formula  space group  system  functional  remark  result  experiment
In3SbPAs  P3m1  -  PET-OMAD-S+D3(BJ) (machine-learned potential)  -  volume 28.3 Å³ per atom  -
NaLiTaNbS6  No. 146  -  PBE  -  formation energy -0.93 eV per atom  -
BaSrZrSnO6  No. 47  -  PBEsol  -  mean electron effective mass 0.40 electron masses  -
PtSeTe  No. 156  Pt_Te^{0}, 27-atom cell, μ_i = μ_i(pure element)  rev-vdW-DF2  -  formation energy 0.91 eV  -
In2BAs3  No. 44  (100) surface, 3.9 Å thick  RPBE  -  electron affinity 3.65 eV  -
MoTiC2  P-6m2  (11-20) surface, 5.4 Å film  RPBE  doubtful: the cells may differ in a second way, such as a distortion that only some of them made, so their differences needn't come from the stated change  density of states within about 0.2 eV of the Fermi level 0.495 states/eV per atom  -
zirconium titanate  No. 12  -  PBE  doubtful: it includes the strain energy of another functional's geometry  formation energy -3.20 eV per atom  ZrTiO4 (alloy, Pbcn): formation enthalpy -2024 kJ/mol (298.15 K, oxide-melt solution calorimetry)
FeCo5  No. 187  -  PBEsol  -  density of states within about 0.4 eV of the Fermi level 1.215 states/eV per atom; spin polarisation near the Fermi level -25.49 %; largest spin moment on one atom 2.137 μB  -
Sb2STe2  R3m  sheet, 1 layer  SevenNet-l3i5+D3(BJ) (machine-learned potential)  -  cleavage energy 0.46 J/m²  -
HfSnGeSiO8  No. 2  -  PBEsol  -  formation energy -2.32 eV per atom  -
Al6Co2Ni  No. 162  -  AM05  doubtful: it includes the strain energy of another functional's geometry  energy of mixing from Al2Ni and Al2Co in the P-3m1 structure 5.922 meV/atom  -
3R-molybdenum diselenide  -  2D slab, 5L  PBE+D3(BJ)  doubtful  electron affinity 3.96 eV  -